DFT results

DFT-PBEsol predicts that NaBaBi in P-62m, #189 ((0001)-plane biaxial strain: +0.75%) has a volume of 36.3 Å³/atom. Experimentally, unstrained NaBaBi (P-62m) has a volume of 36.16 Å³/atom (diffraction). PET-OMat-S (machine-learned potential) gives Ge7Sn in P3m1, #156 a volume of 25.5 Å³/atom. DFT-PBE predicts that SrPbTi2O6 in P4mm, #99 (under an applied pressure of 5 GPa) has a volume of 12.2 Å³/atom. PET-MAD-S 1.6 (machine-learned potential) gives Sc2Ru3Cu3C2 in P-4m2, #115 a volume of 12.9 Å³/atom. DFT (r2SCAN) gives NaLaTi2O6 in Fm-3m a volume of 11.6 Å³/atom. DFT-PBE predicts that Sn2GeSiO8 in I-4, #82 has a volume of 10.6 Å³/atom. MACE-MPA-0 (machine-learned potential) gives Ti3NbB4 in Pm, #6 ((010)-plane biaxial strain: -2.4%) a volume of 10.4 Å³/atom. PET-MAD-S 1.6 (machine-learned potential) predicts that Pb5Se2Te3 in R3m, #160 (remark: doubtful: it relaxed to a cell whose proportions differ from the given one's by over 8%) has a volume of 43.2 Å³/atom.